DFT results

Q: What does MS2 give for ScAlPAs (space group Cm)?
A: The calculated smallest direct gap is 1.772 eV.

Q: What does MN12-SX give for the rubidium cesium scandium sulfide RbCsSc2S4 (space group P-6m2)?
A: The calculated smallest direct gap is 3.226 eV.

Q: What does RS-DDH give for YPO2S (space group P3m1)?
A: The calculated smallest direct gap is 3.426 eV.

Task: estimate the B3PW91 result for CdZn3S3Se (space group R3m).
Answer: calculated smallest direct gap 2.647 eV

Q: What does HSE06 hybrid DFT give for CuAu-ordered silver indium selenide?
A: The calculated smallest direct gap is 0.771 eV.
Experimentally, AgInSe2 (chalcopyrite, I-42d) has a band gap of 1.2 eV (direct).

Task: estimate the sX-LDA result for Ge2SeTe (space group R3m).
Answer: calculated smallest direct gap 1.336 eV

Q: What does HISS give for In3Ga4Sb7 (space group R3m)?
A: The calculated smallest direct gap is 0.417 eV.

Task: estimate the RS-DDH result for the lead cadmium tin sulfide Pb3CdSnS5 (space group R3m) (uniaxially strained by -1% along [0001]).
Answer: calculated smallest direct gap 0.610 eV

Q: What does HSE06 hybrid DFT give for BeCd4Se3Te2 (space group Imm2) (at 2 GPa)?
A: The calculated smallest direct gap is 1.465 eV.

Q: What does PBE0 give for PdSe2 (palladium diselenide) (space group P21/c) (-2% equibiaxial strain in (001))?
A: The calculated smallest direct gap is 1.733 eV.

Q: What does HSE06 hybrid DFT give for MgHgZn2S4 (space group I-42m)?
A: The calculated smallest direct gap is 2.678 eV.

Task: estimate the r²SCAN0 result for Rb2Na2SeTe (space group P4mm) (on the lattice of Cs2Na2SeTe).
Answer: calculated smallest direct gap 3.494 eV

Q: What does evGW0@PBEsol give for hexagonal molybdenum ditelluride (strained +1.5% in shear between [1-100] and [0001])?
A: The calculated smallest direct gap is 1.397 eV.
When MoTe2 (P63/mmc) is measured, the smallest direct gap is 1.06 eV (roughly, as the A exciton's energy, at an unstated temperature, by spectroscopic ellipsometry, on exfoliated multilayer flakes).

Q: What does HISS give for HgIn4As4Se (space group R3m)?
A: The calculated smallest direct gap is 0.668 eV and the directionally averaged hole effective mass (harmonic mean) is 0.114 mₑ.

Q: What does AK13 give for the tin silicide SnSi5 (space group Imm2) (uniaxially strained by -3% along [001])?
A: The calculated smallest direct gap is 1.369 eV.

Task: estimate the HSE06+D3 result for TiN2O6F2 (space group P-3).
Answer: calculated smallest direct gap 4.380 eV